Computed values

* Ca2In2Bi3 (C2/m, monoclinic): HSE03 density of states within about 0.2 eV of the Fermi energy 0.210 states/eV per atom
* ordered ZnTe0.75Se0.25 (R-3m, rhombohedral): rVV10 second-order elastic constant C33 29.25 GPa, second-order elastic constant C44 7.26 GPa, maximum zone-centre phonon frequency ω_max of the modelled cell 191.2 cm^-1, mixing energy relative to ZnTe and ZnSe in the R-3m structure 7.230 meV per atom, Poisson's ratio from the Hill-averaged bulk and shear moduli 0.276
* Hf2Ga2Al (Fdd2, orthorhombic): HSE density of states within about 0.4 eV of the Fermi energy 0.386 states/eV per atom
* beta-plumbic oxide (P42/mnm, tetragonal), Cu(Pb) center, 1 of 8 replaced: r²SCAN lattice constant a 4.967 Å, unit-cell parameter c 3.309 Å, mean dopant-site bond length (CN = 6) 1.979 Å, relative change in volume per atom -3.529 %
* MgHg2ZnTe4 (R3m), (11-20) surface, 6.8 Å film: r²SCAN ionization potential 5.35 eV
* V2Se3 (P-1), (110) surface, 8.0 Å film: GGA-PBEsol (remark: not the ground state) density of states within about 0.2 eV of the Fermi energy 0.604 states/eV per atom, spin polarization near EF 28.84 %, largest local magnetic moment (spin contribution) 1.746 Bohr magnetons
* Sc2TiGa9 (P4/mmm, tetragonal), Sc(i)⁰ center, supercell size: 24 atoms: r²SCAN largest displacement of a host atom 0.486 Å
* LaIr2PdAl4 (10-10) (R-3m, rhombohedral), d_slab = 3.7 Å: r²SCAN surface formation energy 1.67 J m⁻²
* Hf3Si (100) (I4/mmm, tetragonal), d_slab = 4.1 Å: DFT-LDA density of states within about 0.2 eV of the Fermi energy 1.211 states/eV per atom
* CoC6N6H8O2 (C2/m, monoclinic), Va(H)⁰ center (site 2 of 3), supercell size: 46 atoms: vdW-DF2 (remark: doubtful: the moment doesn't fit the electron count, so bands are partly filled on this k-mesh) total magnetic moment per cell 6.061 Bohr magnetons, largest local magnetic moment (spin contribution) 2.636 Bohr magnetons
* NiBiTe (P3m1), (11-20) surface, 16.0 Å film: r²SCAN mean nearest-neighbor separation 2.539 Å, height difference between the highest and lowest nuclei in the film 14.39 Å, shortest nearest-neighbor distance 2.424 Å
* Ge5Si (C2/m, monoclinic): PET-OMAD-S (machine-learned potential) ΔHf 0.01 eV atom⁻¹
* ZrFeSb (11-20) (P63mc, hexagonal), d_slab = 8.6 Å: GGA-PBEsol (remark: doubtful: the cells may be in different spin or electronic states, so their differences needn't come from the stated change) magnetization M 0.16 μB/atom
* SrPuO4 (11-20) (R-3m, rhombohedral), d_slab = 3.9 Å: GGA-PBEsol largest local magnetic moment (spin contribution) 1.878 Bohr magnetons
* Rh3Cu (11-20) (R-3m, rhombohedral), d_slab = 13.3 Å: r²SCAN density of states within about 0.2 eV of the Fermi energy 1.308 states/eV per atom
* Sc4ZrPd5 (110) (P4/mmm, tetragonal), d_slab = 6.8 Å: GGA-PBEsol surface formation energy 1.36 J m⁻²
* ordered Ba2As0.5P0.5 (101) (P4/mmm, tetragonal), d_slab = 17.6 Å: HSE (remark: doubtful: it includes the strain energy of another functional's geometry) surface formation energy 0.34 J m⁻²
* MgSn4Te5 (R-3m): GGA-PBEsol second-order elastic constant C44 38.22 GPa, Poisson's ratio from the Hill-averaged bulk and shear moduli 0.267, aggregate compressional wave velocity VP 3.626 km/s, transverse acoustic velocity vT in polycrystalline form 2.045 km/s, θD from elastic constants 217.5 K
* double perovskite Y2CoMnO6 (010), d_slab = 8.3 Å: r2SCAN+rVV10 work function Φ 5.07 eV
* KAg3Cl5F (Amm2, orthorhombic): GGA-PBEsol (remark: doubtful: the cell and its end members may not have kept one structure) mixing energy relative to KAg3Cl6 and KAg3F6 in the Cmmm structure 10.55 meV per atom
* Cs3K3Te2SSe3 (R3): r²SCAN calculated energy gap 1.09 eV
* EuAuAs (P63/mmc, hexagonal): GGA-PBEsol calculated energy gap 0.00 eV; vs expt.: band gap = 0 eV (metallic, no gap)
* Sb2Te2Se3 (C2/m, monoclinic): DFT-LDA mean atomic volume 28.9 Å³ per atom
* Zr4CrZn3 (110) (P4/mmm, tetragonal), d_slab = 6.9 Å: HSE calculated energy gap 0.00 eV
* Pd3In7 (Im-3m, cubic), Na(In) center (7-fold site), 1 of 28 replaced: SOGGA (remark: doubtful: it includes the strain energy of another functional's geometry) substitutional energy 0.88 eV
* ScGe3 (Cmcm), (001) surface, 9.5 Å film: TASK work function Φ 4.06 eV
* cubic cadmium monosulfide (F-43m, cubic), Pd(Cd) center, 1 of 16 replaced: r²SCAN lattice constant a 5.857 Å, mean dopant-site bond length (CN = 4) 2.425 Å, relative change in volume per atom -1.086 %
* Pt3Cu4 (I4/mmm, tetragonal): r2SCAN+SOC (remark: doubtful: it includes the strain energy of another functional's geometry) ΔHf -0.11 eV atom⁻¹
* Sc3InN4 (Cmmm), neutral N vacancy (site 1 of 4), 32-atom cell, from the pure elements: r²SCAN formation energy 2.90 eV
* rubidium calcium trichloride (100) (I4/mcm, tetragonal), d_slab = 14.7 Å: HSE calculated smallest direct gap 6.153 eV
* Hf6HgBiPb (P-6, hexagonal): PET-OMAD-S (machine-learned potential) shear modulus (VRH average) 36.53 GPa, Young's modulus E in the Hill approximation 98.84 GPa, maximum zone-centre phonon frequency ω_max of the modelled cell 168.1 cm^-1, mixing energy relative to Hf6HgBi2 and Hf6HgPb2 in the P-62m structure -3.065 meV per atom, Poisson's ratio from the Hill-averaged bulk and shear moduli 0.353, aggregate compressional wave velocity VP 3.364 km/s
* chalcopyrite cadmium silicon diphosphide (110), d_slab = 10.0 Å: HSE calculated energy gap 1.73 eV; vs expt.: bulk CdSiP2 (I-42d): band gap = 2.2 eV